r2SCAN+rVV10 predicts that an iron-on-niobium substitution in cubic pyrochlore Ca2Nb2O7 (1 in 8) has a theoretical largest eigenvalue gap in the neighborhood of the Fermi level of 0.209 eV and a theoretical energy of the lowest unoccupied state relative to the highest occupied state of 0.197 eV. When undoped Ca2Nb2O7 (phase not stated) is measured, the band gap is 4.3 eV (powder). HSE06 gives Be substituting for Ru in B20 RuGe (P213) (6.25% Be) a theoretical largest eigenvalue gap in the neighborhood of the Fermi level of 0.563 eV and a theoretical energy of the lowest unoccupied state relative to the highest occupied state of 0.563 eV. When undoped RuGe (B20 cubic, P213) is measured, the band gap is 0.15 eV (ceramic, electrical resistivity). B3LYP predicts that ordered Sn0.75Ge0.25S0.5Se1.5 (P3m1) has a theoretical largest eigenvalue gap in the neighborhood of the Fermi level of 1.129 eV and a theoretical energy of the lowest unoccupied state relative to the highest occupied state of 1.129 eV. r2SCAN predicts that a carbon-on-nitrogen substitution (next to 1 Al and 3 Ga) in InGa3Al2N6 (P31m) (1 in 18) has a theoretical largest eigenvalue gap in the neighborhood of the Fermi level of 2.087 eV and a theoretical energy of the lowest unoccupied state relative to the highest occupied state of 0.000 eV. BEEF-vdW gives a gallium-on-zinc substitution (6-fold site) in Zn2VO4 (Imma) (1 in 8) a theoretical largest eigenvalue gap in the neighborhood of the Fermi level of 0.630 eV and a theoretical energy of the lowest unoccupied state relative to the highest occupied state of 0.000 eV. HSEsol predicts that Ba3SrNb2O9 (P-3m1) has a theoretical largest eigenvalue gap in the neighborhood of the Fermi level of 4.562 eV and a theoretical energy of the lowest unoccupied state relative to the highest occupied state of 4.562 eV. DD-r2SCANH predicts that a phosphorus-on-nitrogen substitution in Y3NO3 (R-3m) (1 in 4) has a theoretical largest eigenvalue gap in the neighborhood of the Fermi level of 3.281 eV and a theoretical energy of the lowest unoccupied state relative to the highest occupied state of 3.281 eV. evGW0@PBEsol gives a sulfur-on-oxygen substitution (site 4 of 4) in ordered CuIn0.5Ga0.5O2 (Imm2) (1 in 16) a theoretical largest eigenvalue gap in the neighborhood of the Fermi level of 1.822 eV and a theoretical energy of the lowest unoccupied state relative to the highest occupied state of 1.822 eV. PBEsol predicts that Cs2PbCl6 (P-3) has a theoretical largest eigenvalue gap in the neighborhood of the Fermi level of 3.625 eV and a theoretical energy of the lowest unoccupied state relative to the highest occupied state of 1.348 eV. r2SCAN0 predicts that a neutral rubidium-site vacancy in Rb2TeN2 (C2/c) (30-atom cell) has a theoretical largest eigenvalue gap in the neighborhood of the Fermi level of 2.713 eV, a theoretical energy of the lowest unoccupied state relative to the highest occupied state of 0.417 eV, a net spin magnetic moment per cell of 1 μB and a largest local magnetic moment (spin contribution) of 0.433 μB. r2SCANh predicts that Rh substituting for Ge (site 2 of 2) in GeS2 (Fdd2) (1 in 12) (remark: doubtful) has a theoretical largest eigenvalue gap in the neighborhood of the Fermi level of 1.141 eV. In experiments on undoped GeS2 (amorphous), the optical gap is 3.2 eV (298 K, approximate). HSE06 predicts that a neutral copper-site vacancy in BaCuBi (P63/mmc) (24-atom cell) has a theoretical largest eigenvalue gap in the neighborhood of the Fermi level of 0.214 eV and a theoretical energy of the lowest unoccupied state relative to the highest occupied state of 0.000 eV.